Calculated properties

Calculations on HfMg2O4 (Fd-3m) (8 GPa) with DD-PBE0 yield a calculated smallest valence-to-conduction band gap at the same k-point of 7.617 eV. Calculations on LiLu2TaO6 (P21/c) with HSE06 yield a calculated smallest valence-to-conduction band gap at the same k-point of 5.917 eV. Calculations on Ag2TiS3 (Cmc21) with HSE06 yield a calculated smallest valence-to-conduction band gap at the same k-point of 1.391 eV. Calculations on CdCN2 (R-3m) (+4.5% shear strain between [0001] and [11-20]) with r2SCAN yield a calculated smallest valence-to-conduction band gap at the same k-point of 2.775 eV. With TPSS, we obtain for AcCsSe2 (P63/mmc) (biaxial ε_∥ = -0.8%, (11-20) plane) a calculated smallest valence-to-conduction band gap at the same k-point of 2.740 eV. With r2SCANh, we obtain for ordered Cd0.75Zn0.25O (P-43m) a calculated smallest valence-to-conduction band gap at the same k-point of 0.951 eV. When Cd0.75Zn0.25O (alloy, Fm-3m) is measured, the optical gap is 2.8 eV. Calculations on Sc2S2Se (Immm) with HSE06 yield a calculated smallest valence-to-conduction band gap at the same k-point of 2.596 eV. With r2SCAN+D3(BJ), we obtain for Zn3BeS4 (P-4m2) a calculated smallest valence-to-conduction band gap at the same k-point of 3.306 eV. With HLE16, we obtain for SnCaTe2 (P4/mmm) a calculated smallest valence-to-conduction band gap at the same k-point of 0.792 eV. Calculations on ordered Mg0.5Cd0.5O (R-3m) with LDA yield a calculated smallest valence-to-conduction band gap at the same k-point of 2.043 eV. Calculations on C2N2 (Pbca) (1 GPa) with r2SCAN+D3(BJ) yield a calculated smallest valence-to-conduction band gap at the same k-point of 4.623 eV. With GW (G₀W₀@r2SCAN), we obtain for Ge2BiGaSe5 (Cm) (cell parameters taken from Ge2BiSbSe5) a calculated smallest valence-to-conduction band gap at the same k-point of 1.182 eV. Calculations on AlGaTlP3 (P3m1) (cell parameters taken from InGaAlP3) with r2SCAN+D3(BJ) yield a calculated smallest valence-to-conduction band gap at the same k-point of 1.065 eV. Calculations on Li2MgCdAs2 (P-4m2) (on the lattice of Li2MgCdP2) with LDA yield a calculated smallest valence-to-conduction band gap at the same k-point of 1.202 eV. Calculations on AgLaCaSeTe2 (Cmcm) with HISS+SOC yield a calculated smallest valence-to-conduction band gap at the same k-point of 1.858 eV and a hole effective mass (harmonic mean over directions) of 0.406 m0. With DSH+SOC, we obtain for thortveitite-type Sc2Ge2O7 (C2/m) (+1.5% biaxial strain in the (100) plane, other dimensions held) a calculated smallest valence-to-conduction band gap at the same k-point of 7.811 eV. With r2SCAN, we obtain for BaAsH (R3m) a calculated smallest valence-to-conduction band gap at the same k-point of 1.453 eV. With N12-SX, we obtain for RhMgKCl6 (P312) a calculated smallest valence-to-conduction band gap at the same k-point of 3.745 eV. Calculations on ε-InSe (P-6m2) with LDA yield a calculated smallest valence-to-conduction band gap at the same k-point of 0.167 eV. Experimentally, it has a band gap of 1.31 eV (4 K, near-band-edge photoluminescence peak). With HSE06, we obtain for Ga3BP4 (R3m) a calculated smallest valence-to-conduction band gap at the same k-point of 1.492 eV. With HSE06, we obtain for BaLi2P2 (I4/mmm) a calculated smallest valence-to-conduction band gap at the same k-point of 0.911 eV. With LDA, we obtain for ScI3 (R-3) (+3% biaxial strain in the (0001) plane, other dimensions held) a calculated smallest valence-to-conduction band gap at the same k-point of 2.031 eV. With HISS, we obtain for SnPbTe2 (R3m) (uniaxially strained by -2.4% along [1-100]) a calculated smallest valence-to-conduction band gap at the same k-point of 1.427 eV, a strain energy E_s of 2.482 meV atom⁻¹ and a uniaxial stress (+ tensile, − compressive) of -0.939 GPa. Calculations on cubic BaF2 (Fm-3m) with GW (G₀W₀@r2SCAN) yield a calculated smallest valence-to-conduction band gap at the same k-point of 9.949 eV. Experimentally, it has a smallest direct gap of 11.0 eV (fluorite, single crystal, Γ15-Γ1 interband transition, above exciton peak, reflection spectra).